A (001) film of Co2Ni2Cu (about 12 Å thick (on the ordered crystal's own axes)) was studied in GGA-PBEsol, where its lattice constant a equals 2.456 Å, its lattice constant b equals 3.470 Å, its mean distance to the nearest neighbour equals 2.405 Å and its height between the outermost atoms equals 11.03 Å.

Within GGA-PBEsol, the (100) surface plane of tetragonal SiGe5 [I-4m2] (slab thickness 6.0 Å, H-passivated) is found to have an ionization potential of 4.61 eV.

The (001) surface plane of monoclinic HfSe2 [P2_1/c] (9.9-Å-thick slab) was studied in r²SCAN, where its electron affinity equals 4.24 eV.

tetragonal BaSrRuO4 [I4mm] was studied in PET-OMat-S (machine-learned potential), where its volume equals 14.9 Å³ per atom.

When SrCl2 (Fm-3m) is measured, a = 6.98 Å (C1 (fluorite or antifluorite type)). cubic SrCl2 was studied in r²SCAN, where its lattice constant a equals 6.993 Å.

Within GLLB-SC, monoclinic ordered GaS0.25Se0.75 [Cm] is found to have a theoretical band gap of 2.01 eV.

Within GGA-PBE, the (001) surface plane of cubic AuSb2 [Pa-3] (6.7-Å-thick slab) (remark: doubtful: it includes the strain energy of another functional's geometry) is found to have a surface energy of 0.54 J/m².

Within GGA-PBEsol, the (010) surface plane of orthorhombic TaW [Cmmm] (18.5-Å-thick slab) is found to have a density of states within about 0.2 eV of the Fermi level of 0.810 states/eV per atom.

Ga substituting for Ge (Ga(Ge)) in trigonal ordered Ge0.5SiSn0.5C [P3m1] (site fraction 1/4) was studied in GGA-PBE (remark: doubtful), where its substitution energy equals -0.02 eV.

As measured, Pd (fcc, Fm-3m) has a mean surface energy of 2.1 J/m². Within PET-MAD-S 1.6 (machine-learned potential), the (001) surface plane of fcc Pd (17.4-Å-thick slab) is found to have a surface energy of 1.74 J/m².

The (100) surface plane of FeB-type HfSi (6.8-Å-thick slab) was studied in GGA-PBEsol, where its density of states within about 0.2 eV of the Fermi level equals 0.491 states/eV per atom.

The (11-20) surface plane of trigonal Ga3PAs2 [P3m1] (3.9-Å-thick slab) was studied in GGA-PBEsol, where its surface energy equals 0.59 J/m².

The (010) surface of PdNiGeSi [P21/m] (6.9 Å film) was studied in GGA-PBE (remark: doubtful: it includes the strain energy of another functional's geometry), where its surface energy equals 1.36 J/m².

Within PBE+D3, Au substituting for Zn (Au(Zn)) (3-fold site) in rhombohedral ordered ZnSn0.5Ge0.5O3 [R3] (site fraction 1/8) is found to have a net spin moment of the cell of 1 μB and a largest spin moment on one atom of 0.486 μB.

Within WC, the (110) surface plane of orthorhombic TiNbCu4 [Amm2] (5.7-Å-thick slab) is found to have a density of states within about 0.2 eV of the Fermi level of 0.727 states/eV per atom.

The (010) surface of W3GeSi5 [Fmm2] (6.9 Å film) was studied in r2SCAN+rVV10, where its work function equals 4.41 eV.

Within GGA-PBE, a sheet of Hf2Zr2Se3S5 is found to have a mean distance to the nearest neighbour of 2.588 Å, a height between the outermost atoms of 3.258 Å, a lattice constant a of 7.420 Å, a lattice constant b of 12.84 Å, a mean distance from Se to its 3 nearest neighbours of 2.694 Å and a mean distance from S to its 3 nearest neighbours of 2.566 Å.

Within GGA-PBE, neutral interstitial H (H(i)) in hexagonal TaW2N3 [P-6m2] (24-site supercell) is found to have a largest shift of a host atom of 0.061 Å.

Within BLYP+D3(BJ), the (100) surface plane of orthorhombic ordered Cd0.5Zn0.5Te [Pmn2_1] (6.8-Å-thick slab) is found to have an electron affinity of 3.00 eV.

Ag substituting for Cu (Ag(Cu)) in trigonal Al2Cu [P-3m1] (biaxially strained by +2% in the (0001) plane ({111} in cubic notation), substituted fraction 1/9) was studied in GGA-PBE, where its density of states within about 0.4 eV of the Fermi level equals 0.295 states/eV per atom.

zinc-blende Si0.5Ge0.5 [F-43m] was studied in GGA-PBE, where its shear modulus (Hill average) equals 56.89 GPa, its Young's modulus (Hill average) equals 135.9 GPa, its energy of mixing from Si and Ge in the Fd-3m structure equals 27.65 meV/atom, its Poisson's ratio (Hill average) equals 0.194, its longitudinal speed of sound in a polycrystal equals 6.289 km/s and its transverse speed of sound in a polycrystal equals 3.874 km/s.

Within LDA, S substituting for P (S(P)) in trigonal Ga2Al2N3P [P3m1] (site fraction 1/4) is found to have a density of states within about 0.4 eV of the Fermi level of 0.085 states/eV per atom.

Within r2SCAN+D3(BJ), monoclinic ordered GaTe0.375Se0.375S0.25 [Pm] is found to have a hole mass (harmonic mean over directions) of 0.334 m_e.

tetragonal Lu2Pd2In [P4/mbm] was studied in GGA-PBEsol (remark: doubtful), where its density of states within about 0.2 eV of the Fermi level equals 0.562 states/eV per atom.

trigonal AlBP2 [P3m1] was studied in GGA-PBE, where its lattice constant a equals 3.519 Å, its lattice constant c equals 6.015 Å, its density equals 2.568 g/cm³, its mean distance to the nearest neighbour equals 2.093 Å and its mean distance from P to its nearest neighbour equals 2.056 Å.

Within GGA-PBE, a sheet of HfSnS4 [C2/m] (2 layers) is found to have an electron affinity of 6.30 eV.

Mg substituting for Sb (site 2 of 3) in a sheet of BiSb3S3Te3 (1 in 6) was studied in GGA-PBEsol (remark: doubtful), where its work function equals 5.37 eV.

trigonal KMgNiO6I [P312] was studied in r²SCAN, where its volume equals 15.0 Å³ per atom.

Si substituting for Ga (Si(Ga)) (next to 1 As and 3 P) in CuPt-ordered GaP0.5As0.5 (25% Si-doped) was studied in LDA (remark: doubtful), where its net spin moment of the cell equals 0.000 μB and its largest spin moment on one atom equals 0.000 μB.

Within HSE06@PBE, orthorhombic ordered Hf1.5Zr1.5SiO8 [F222] is found to have a theoretical band gap of 5.88 eV.

As measured, CdCl2 (R-3m) has a volume of 24.94 Å³/atom (diffraction). CdCl2 [R-3m] was studied in PET-MAD-S 1.6+D3(BJ) (machine-learned potential), where its volume equals 24.7 Å³ per atom.

A thin (100)-oriented layer of CoNiCu (thickness ≈ 12 Å, indexed as {0001} in the underlying hexagonal cell, Ru substituted for the outermost Co) was studied in GGA-PBEsol, where its net moment equals 0.54 μB per atom.